At the rev-vdW-DF2 level, monoclinic SnMoO5 [#11] shows a volume of 12.7 Å³/atom.
At the PBE level, orthorhombic Zn2SeO [#65] shows a volume of 18.1 Å³/atom.
At the PET-OMAD-S+D3(BJ) (machine-learned potential) level, trigonal MoSSe [#164] shows a volume of 17.5 Å³/atom.
According to rev-vdW-DF2, rhombohedral MnNiSe2 [#160] has a volume of 19.6 Å³/atom.
At the PBEsol level, W [Im-3m] shows a volume of 15.7 Å³/atom. When it is measured, the volume is 15.85 Å³/atom (298 K, diffraction).
At the PBE level, CsCl-type AuZn shows a volume of 16.2 Å³/atom. When AuZn (Pm-3m) is measured, the volume is 16.23 Å³/atom (diffraction).
According to PET-OMat-S (machine-learned potential), orthorhombic SnGe [#51] has a volume of 30.1 Å³/atom.
According to GFN1-xTB (tight binding), tetragonal SnSi3 [#122] has a volume of 17.5 Å³/atom.
According to PBE, hexagonal GdCl3 [#176] has a volume of 25.1 Å³/atom. Measurements on GdCl3 (P63/m) find a volume of 24.09 Å³/atom (diffraction).
According to CHGNet 0.3.0 (machine-learned potential), full-Heusler MnNi2Ge has a volume of 12.1 Å³/atom.
According to MACE-MPA-0 (machine-learned potential), monoclinic HfTi2 [#12] has a volume of 18.8 Å³/atom.
At the r²SCAN+rVV10 level, orthorhombic HInO2 [#31] shows a volume of 9.9 Å³/atom. Experiment gives it a volume of 9.80 Å³/atom (diffraction).
According to PET-OMat-S (machine-learned potential), R8 Ge has a volume of 21.7 Å³/atom. Experiment gives Ge (Fd-3m) a volume of 22.63 Å³/atom (diffraction).
At the MACE-MPA-0 (machine-learned potential) level, ZrSi2-type HfGe2 shows a volume of 17.8 Å³/atom. In the lab, it shows a volume of 18.03 Å³/atom (diffraction).
According to PBEsol+U, zircon-type CaCrO4 has a volume of 13.5 Å³/atom. Experimentally, it has a volume of 13.89 Å³/atom (diffraction).
According to LAK, double perovskite NaBa2ReO6 has a volume of 14.7 Å³/atom. When it is measured, the volume is 14.18 Å³/atom (diffraction).